According to r²SCAN, NbV3Si3Ge (Pm) has a density of states within about 0.2 eV of the Fermi level of 0.505 states/eV per atom.

At the revPBE level, cubic In2Ge2O7 (ε_biax = +2% in the (001) plane) shows a mean electron effective mass of 0.18 m_e.

At the PBEsol level, cubic perovskite BaTiO3 shows a lattice constant a of 3.972 Å, a density of 6.181 g/cm³, a mean distance to the nearest neighbour of 2.150 Å, a shortest distance from Ti to its first shell of neighbours of 1.986 Å and a longest distance from Ti to its first shell of neighbours of 1.986 Å. In the lab, it shows a = 4.009 Å (cubic perovskite, above the Curie point) and a density of 6.02 g/cm³ (cubic).

At the TPSS level, SrAl2TiO6 (P4/mmm, No. 123) shows a mean electron effective mass of 0.89 m_e.

At the LDA level, MgScGe2 (Amm2) (+1.6% biaxial strain in the (001) plane) shows a density of states within about 0.2 eV of the Fermi level of 0.471 states/eV per atom and a mean Fermi velocity of 4.038 10⁵ m/s.

According to r²SCAN, Nb2Ti3N5 (I4/mmm) (+1% uniaxial strain along [100]) has a volume of 10.1 Å³/atom.

At the PBEsol level, δ-TiN (remark: without LO-TO splitting) shows a highest zone-center phonon frequency of 537 cm-1.

At the PBE+U level, Sr3IrFeO6 (R-3c, No. 167) shows a lattice constant a of 9.673 Å and a lattice constant c of 11.27 Å.

According to r²SCAN, rock-salt AlAs (Fm-3m, No. 225) has a density of states within about 0.2 eV of the Fermi level of 0.352 states/eV per atom, a mean Fermi velocity of 7.249 10⁵ m/s, a shear modulus (Hill average) of 42.80 GPa, a Young's modulus (Hill average) of 110.9 GPa, an energy relative to the wurtzite structure of 359.9 meV/atom and a Poisson's ratio (Hill average) of 0.295. In experiments on AlAs (F-43m), the shear modulus is 44 GPa and the Young's modulus is 116 GPa. In experiments on AlAs (zincblende, F-43m), the Poisson's ratio is 0.26.

According to WC, cubic NaTaO3 (Pm-3m, No. 221) (remark: doubtful) has a mean electron effective mass of 0.39 m_e.

According to PET-MAD-S 1.6+D3(BJ) (machine-learned potential), a free-standing 2D crystal of As2Te3 (uniaxial ε = -1.5% along the shortest lattice translation) has a lowest optical phonon at the zone centre (negative if imaginary) of 22.13 cm⁻¹.

At the PBEsol level, HfTiO4 (Pc) shows a formation energy of -3.37 eV/atom. Experimentally, HfTiO4 (orthorhombic alpha-PbO2 type, disordered, Pbcn) has a formation enthalpy of -2034 kJ/mol (powder, 298 K, oxide-melt solution calorimetry with tabulated oxide enthalpies).